First-principles data

Compound & Symmetry & Case & Functional & Mean atomic volume [Å3/atom] & expt. \\
\hline
YI3 & C2/m, No. 12 & - & MACE-MPA-0+D3(BJ) (machine-learned potential) & 42.1 & YI3 (R-3): volume = 42.23 Å³/atom (293 K, diffraction) \\
Cu3Au7 & C2, No. 5 & - & EAM (force field) & 15.6 & - \\
TiHfO4 & I-4m2, No. 119 & (001)-plane biaxial strain: -1.6% & DFT (PBE) & 12.7 & - \\
low cristobalite (SiO2) & - & (001)-plane biaxial strain: -0.75% & non-SCC DFTB (tight binding) & 13.3 & unstrained SiO2 (P41212): volume = 14.11 Å³/atom (10 K, diffraction) \\
ZnCdSSe & P3m1, No. 156 & - & vdW-DF & 25.8 & - \\
Nb3TaN4 & P-6m2, No. 187 & ε_[11-20] = +0.8%, uniaxial & DFT (PBE) & 10.8 & - \\
TaAlBa2O6 & P4/mmm, No. 123 & - & revPBE & 13.3 & - \\
TiZr2Al & R-3m & +1.6% uniaxial strain along [11-20] & SevenNet-0 (machine-learned potential) & 20.1 & - \\
D03 GaFe3 & - & - & DFT (PBE) & 11.9 & GaFe3 (Pm-3m): volume = 12.67 Å³/atom (diffraction) \\
Zn4Te3S & P-43m & - & PET-OMAD-S (machine-learned potential) & 25.6 & - \\
CoPt3Al2 & Pmma & - & DFT (PBE) & 14.1 & - \\
SnHfSr2O6 & P4/mmm, No. 123 & 8 GPa & DFT (PBE) & 13.4 & - \\
Pb5S2Se3 & C2/m, No. 12 & - & MACE-MPA-0 (machine-learned potential) & 29.0 & - \\
hexagonal MnNiGe & P63/mmc & +1.5% uniaxial strain along [1-100] & MACE-MPA-0 (machine-learned potential) & 13.1 & - \\
Pd3Pt2Ge2Si3 & P3m1, No. 156 & - & DFT (PBEsol) & 16.6 & - \\
SnLiMg & F-43m, No. 216 & ε_[111] = +3%, uniaxial & DFT (PBEsol) & 21.6 & - \\
Ti3Mo2Cu5 & P3m1 & at 15 GPa & EAM (force field) & 13.4 & - \\
Ru2NbTi & P4/mmm, No. 123 & - & DFT (PBE) & 15.4 & - \\
TaNb2VC4 & R3m, No. 160 & ε_[0001] = +0.5%, uniaxial & MACE-MPA-0 (machine-learned potential) & 10.8 & - \\
full-Heusler AlRu2Ti & - & - & SevenNet-l3i5 (machine-learned potential) & 14.2 & - \\
Ni6PtFe & P4/mmm, No. 123 & (110)-plane biaxial strain: +0.5% & SevenNet-l3i5 (machine-learned potential) & 11.5 & - \\
InScY2N4 & P2/m, No. 10 & (010)-plane biaxial strain: -0.5% & MACE-MPA-0+D3(BJ) (machine-learned potential) & 13.0 & - \\
Cd4TeSe2S & P-42m, No. 111 & - & r2SCAN meta-GGA & 29.5 & - \\
Ti2AlKO6 & Amm2, No. 38 & - & MACE-MPA-0 (machine-learned potential) & 16.8 & - \\